DFT results

compound, space group, measured, theory, remark, result
Hf₂ZrIrAu₂Al₃, Amm2, -, r2SCAN meta-GGA, "metallic, and in good metals electrons carry most of the heat", B/G 2.08; P-wave velocity VP 4.77 km/s; transverse sound velocity 2.58 km/s; Debye sound velocity vD 2.88 km/s; Debye temperature θD 328 K; minimum lattice thermal conductivity κ_min 0.81 W m⁻¹ K⁻¹
BaSrIn₂Cl₆, R3, -, r²SCAN+rVV10, -, occupied Cl 3p band center relative to the valence band maximum -2.62 eV
VS₂I₂, P1̄, -, r²SCAN+rVV10, -, absolute value of the spin moment μS at the V site (SOC included) 1.06 μB
ErIrGe, Pnma, -, r2SCAN meta-GGA, -, E_form -1.05 eV/atom
MgFeSnO₄, Imma, -, r²SCAN+U, -, mean atomic volume 11.9 Å^3/atom
Pt₅Zn₂Ge, Pbam, -, r2SCAN meta-GGA, -, Zn-site Vzz 2.82 ×10²¹ V/m²; asymmetry parameter η of the Zn EFG tensor 0.22; abs(CQ) for Zn 8.32 MHz; highest pure quadrupole resonance frequency of zinc 2.47 MHz; Ge-site Vzz 8.75 ×10²¹ V/m²; asymmetry parameter η of the Ge EFG tensor 0.31
Y₃PdGa₃Si₂, P6̄2m, -, r2SCAN meta-GGA, -, Y-site Vzz -2.35 ×10²¹ V/m²; asymmetry parameter η of the Y EFG tensor 0.14; Pd-site Vzz -0.10 ×10²¹ V/m²; asymmetry parameter η of the Pd EFG tensor 0.00; abs(CQ) for Pd 1.59 MHz; highest pure quadrupole resonance frequency of palladium 0.477 MHz
Rb2TlCrF6, Fm-3m, -, r²SCAN+U, -, nearest-neighbour bond length d(Cr–F) 1.91 Å; nearest-neighbour bond length d(Tl–F) 2.60 Å; nearest-neighbour bond length d(Rb–F) 3.21 Å
Ba₆PtAs₂, C2/m, -, r²SCAN+rVV10, -, single-crystal elastic constant C46 3.4 GPa
Sc₃Zn₃O, Fd3̄m, -, r2SCAN meta-GGA, -, interband ε2 at 3 eV 8.8; interband ε2 at 5 eV 9.7
CsVO₂(SO₄), Pbcm, -, r2SCAN meta-GGA, -, Cs-site Vzz -5.56 ×10²¹ V/m²; asymmetry parameter η of the Cs EFG tensor 0.13; abs(CQ) for Cs 0.462 MHz; highest pure quadrupole resonance frequency of cesium 0.099 MHz; V-site Vzz -6.48 ×10²¹ V/m²; asymmetry parameter η of the V EFG tensor 0.95
KBiGeS4, P21/c, -, r²SCAN shifted to the HSE06 gap+SOC, -, refractive index n (λ → ∞) 2.58; ε∞ 6.65; optical constant n at 589 nm 2.91; long-wavelength Δn 0.167; refractive-index anisotropy at 589 nm 0.266; direct-transition absorption onset at α = 1 × 10⁴ cm⁻¹ 2.35 eV
Bi₂ZrS₅, Cmcm, -, r²SCAN shifted to the HSE06 gap+SOC, -, refractive index n (λ → ∞) 3.23; ε∞ 10.4; optical constant n at 589 nm 4.16; long-wavelength Δn 0.343; refractive-index anisotropy at 589 nm 0.951; direct-transition absorption onset at α = 1 × 10⁴ cm⁻¹ 1.72 eV
Hf₃ZrGe₂, Fmm2, -, r2SCAN meta-GGA, "metallic, and in good metals electrons carry most of the heat", B/G 1.38; P-wave velocity VP 4.96 km/s; transverse sound velocity 3.01 km/s; Debye sound velocity vD 3.32 km/s; Debye temperature θD 368 K; minimum lattice thermal conductivity κ_min 0.85 W m⁻¹ K⁻¹
RbCdNiCl₆, C2, -, r²SCAN+U+rVV10, -, calculated direct band gap 0.56 eV
LaRhPt₂Ga₄, R3̄m, -, r2SCAN meta-GGA, -, resistivity–mean free path product along the worst axis 37.3 ×10⁻¹⁶ Ω m²
Hf₂FeGe₂, C2/m, -, r2SCAN meta-GGA, -, Hf 5d projected DOS at the Fermi level (states/eV per Hf atom) 0.50; Fe 3d projected DOS at the Fermi level (states/eV per Fe atom) 0.69; Ge 4s projected DOS at the Fermi level (states/eV per Ge atom) 0.008; Ge 4p projected DOS at the Fermi level (states/eV per Ge atom) 0.094
VAl₅, P6₃22, -, r2SCAN meta-GGA, -, shear modulus G 73.2 GPa; elastic modulus 178 GPa; transverse contraction ratio 0.22; crystallographic density Dx 3.41 g/cc; bulk modulus under hydrostatic loading 104 GPa; Ranganathan–Ostoja-Starzewski anisotropy index 0.05
TcCl3, C2/m, "volume 21.35 Å³/atom (100 K, diffraction)", r²SCAN+rVV10, -, mean atomic volume 21.3 Å^3/atom
YbNbF₇, P2₁/m, -, r2SCAN meta-GGA, -, E_form -3.69 eV/atom
Ti₂WAu, P4/mmm, -, r2SCAN meta-GGA, -, shear modulus G 54.5 GPa; elastic modulus 148 GPa; transverse contraction ratio 0.36; crystallographic density Dx 12.1 g/cc; bulk modulus under hydrostatic loading 176 GPa; Ranganathan–Ostoja-Starzewski anisotropy index 0.05
Fr₂NaYF₆, Fm3̄m, -, r2SCAN meta-GGA, -, Bader partial charge averaged over Fr sites 0.93 e; Bader partial charge averaged over Na sites 0.91 e; Bader partial charge averaged over Y sites 2.35 e; Bader partial charge averaged over F sites -0.85 e
Fr₃CoBr₅, I4/mcm, -, r²SCAN+U+rVV10, -, E_form -1.59 eV/atom
SrPt₃Ag₂, P6/mmm, -, r2SCAN meta-GGA, -, resistivity–mean free path product along the worst axis 22.5 ×10⁻¹⁶ Ω m²